Simulation summary

formula; space group; system; method; remark; result; expt.
ordered In0.5Al0.5N; R3m; at 8 GPa; GGA-PBEsol; without LO-TO splitting; highest zone-center phonon 763 cm-1; -
PbSnO3; P4/mbm; -; vdW-DF-cx; -; volume 14 Å³/atom; PbSnO3 (Fd-3m): volume 15.39 Å³/atom (diffraction)
Nb2Mo2Se5Te3; P3m1; -; PBE+D3(BJ); -; volume 22 Å³/atom; -
ZnPbS2; R3m; -; GGA-PBE; -; volume 27 Å³/atom; -
LiNa2S3; Amm2; -; GGA-PBEsol; -; "lattice constant a 5.170 Å; lattice constant b 12.74 Å; lattice constant c 7.337 Å; density 2.049 g/cm³; mean distance to the nearest neighbour 2.449 Å"; -
gallium(III) phosphide; R-3m; -; GGA-PBEsol; -; formation energy -0.3 eV/atom; GaP (sphalerite, F-43m): formation enthalpy -24.8 kcal/mol, or -0.538 eV/atom (298 K, from cell with red phosphorus, emf)
TaWCN; Pmm2; -; PET-MAD-S 1.6 (machine-learned potential); -; formation energy -0.6 eV/atom; -
ordered Sn0.5Si0.5O2; C2; +1.6% uniaxial strain along [010], other dimensions held; SevenNet-0 (machine-learned potential); -; "energy relative to the unstrained cell 0.643 meV/atom; uniaxial stress, positive in tension 0.686 GPa"; -